DFT results

CrF6 (space group R-3) / r2SCAN50 / calculated minimum vertical band gap 6.198 eV
GeCl$_2$F$_2$ (space group #43) / r2SCAN+D3(BJ) / volume 23.2 A^3/atom
Sc$_5$GeSeS$_4$ (space group #12), under biaxial strain of +3.6% in the (010) plane / DFT (PBEsol) / average DOS within approximately ±0.4 eV of the Fermi level 0.237 states/eV per atom / energy relative to the unstrained structure 27.72 meV atom⁻¹ / mean in-plane stress (negative in compression) 5.776 GPa
C24H18NPS (space group P-1) / rVV10 / length of lattice vector a 9.597 angstrom / b 9.625 angstrom / c 10.94 angstrom / density ρ 1.393 g/cc / mean NN distance 1.172 angstrom / shortest N–neighbor distance in the first coordination shell 1.422 angstrom [lab value: a = 9.731, b = 9.785, c = 11.128 Å (single crystal, 293 K, single-crystal X-ray diffraction, on the paper's own axes)]
Pt7Cu (space group Fm-3m), at 10 GPa / DFT-LDA / average DOS within approximately ±0.2 eV of the Fermi level 1.138 states/eV per atom
AgCdGaTe$_2$Se (space group #9), biaxially strained by +3% in the (100) plane, cell otherwise fixed / HSE06 hybrid DFT / calculated VBM–CBM gap 0.84 eV
Mn$_2$Pd$_3$Ni (space group #12), -0.8% [010] uniaxial strain / r2SCAN meta-GGA / length of lattice vector a 8.265 angstrom / b 3.964 angstrom / c 5.349 angstrom / density ρ 9.500 g/cc / mean NN distance 2.641 angstrom / shortest Mn–neighbor distance in the first coordination shell 2.635 angstrom
C$_{12}$H$_{12}$Br$_{12}$ (space group #2) / HSE06 hybrid DFT (remark: doubtful: it includes the strain energy of another functional's geometry) / E$_f$ -0.04 eV/atom
Sr$_2$AuAsO$_6$ (space group #12), under biaxial strain of -0.75% in the (010) plane / DFT-LDA / calculated minimum vertical band gap 1.518 eV
PuSi (space group #225) / GAM (remark: not the ground state) / volume 25.5 A^3/atom [lab value: PuSi (Pnma): volume 21.85 Å³/atom (diffraction)]
IrI₃ (space group C2/m, No. 12) / DFT-LDA / calculated VBM–CBM gap 1.02 eV [lab value: band gap 1.49 eV (powder, 295 K, diffuse reflectance)]
C$_6$H$_6$BrN (space group #11), at 3 GPa / DFT-LDA / conduction-band effective mass 2.58 m_e
Fe$_2$Pt$_3$Ni$_2$ (space group #160) / DFT (PBEsol) / volume 13.0 A^3/atom
C$_6$H$_5$PO$_3$ (space group #11), at 1 GPa / TPSS (remark: doubtful) / conduction-band effective mass 2.60 m_e
Nb$_3$HfO$_8$ (space group #47), +2% [100] uniaxial strain / PET-OMAD-S (machine-learned potential) / volume 11.9 A^3/atom
Hf$_3$AlN (space group #63) / HSE06 hybrid DFT / E$_f$ -1.01 eV/atom
Tl$_3$PoF (space group #221) / mBEEF / volume 30.7 A^3/atom
Y2Ni3SnGe4 (space group P-4m2) / HSE06 hybrid DFT / average DOS within approximately ±0.2 eV of the Fermi level 0.227 states/eV per atom
CePt2Zn3 (space group P6/mmm) / r2SCAN meta-GGA / volume 17.5 A^3/atom
Co5CuAl4 (space group P4/mmm), at 2.5 GPa / r2SCAN meta-GGA / average DOS within approximately ±0.2 eV of the Fermi level 0.566 states/eV per atom / electron spin polarization in an energy window around E$_F$ -53.77 % / largest atomic spin magnetic moment 1.012 μ_B
ZnV$_2$O$_6$ (space group #5), -3% [100] uniaxial strain / PET-OMat-S (machine-learned potential) / volume 14.0 A^3/atom [lab value: unstrained ZnV2O6 (C2): volume 11.07 Å³/atom (diffraction)]
WZrSTe$_3$ (space group #156) / DFT-LDA / E$_f$ -0.51 eV/atom
AgCd$_2$GaTe$_4$ (space group #121) / AK13 / reciprocal of the direction-averaged inverse hole effective mass 0.367 m_e
Sr$_2$Cu$_3$O$_5$ (space group #71), under +1.5% shear between [010] and [001] / PET-OMat-S (machine-learned potential) / energy relative to the unstrained structure 0.704 meV atom⁻¹ / shear stress σ$_s$ 1.158 GPa